DFT results

Within HSE06 hybrid DFT, monoclinic SrBiO3(001) surface (top layer 2 O, then 2 Bi, from the bulk band edges) is found to have a VBM depth below vacuum of 5.12 eV. The (010) surface of Nd2Ta2O7Cl2 (C2/m) (ending in Nd2Ta2O7Cl2 over Nd2Ta2O7Cl2, from the bulk band edges) was studied in HSE06 hybrid DFT (remark: 4f levels left out), where its VBM depth below vacuum equals 7.32 eV. Within r2SCAN meta-GGA, 1:2 ordered perovskite Ba3MgNb2O9(01-12) surface (top layer a half-occupied layer of O, then BaNbO, from the bulk band edges) is found to have a VBM depth below vacuum of 5.70 eV. monoclinic K3Zr(SO4)F5·H2O(010) surface (P2_1/c) (top layer O (out of SO2), then H, O, SO (out of SO2), H, O, O, 2 K, F, K, ZrF2, F, F, F, F, ZrF2, K, F, 2 K, O, O, H and SO2, from the bulk band edges) was studied in r2SCAN meta-GGA, where its VBM depth below vacuum equals 7.64 eV. The (110) surface of CsSnI3 (P4/mbm) (ending in half a plane of Sn2I2 over I, from the bulk band edges) was studied in r2SCAN+rVV10, where its VBM depth below vacuum equals 4.34 eV. Experiment gives CsSnI3 (Pnma) an ionisation energy of 5.63 eV (powder, He I UPS after Ar sputtering). rhombohedral Gd3YO6(14-50) surface (R-3) (top layer O (out of GdO), then O, Gd (out of GdO) and Gd4Y2O8, from the bulk band edges) was studied in r2SCAN meta-GGA, where its VBM depth below vacuum equals 5.41 eV. orthorhombic Nd2NCl3(110) surface (Pbcn) (top layer a half-occupied layer of Cl, then Cl, from the bulk band edges) was studied in HSE06 hybrid DFT (remark: 4f levels left out), where its VBM depth below vacuum equals 6.87 eV. monoclinic MoO3(10-1) surface (Pc) (top layer a half-occupied layer of O, then 2 O and Mo2O, from the bulk band edges) was studied in HSE06 hybrid DFT, where its VBM depth below vacuum equals 9.99 eV. When MoO3 (Pnma) is measured, the ionisation energy is 9.5 eV.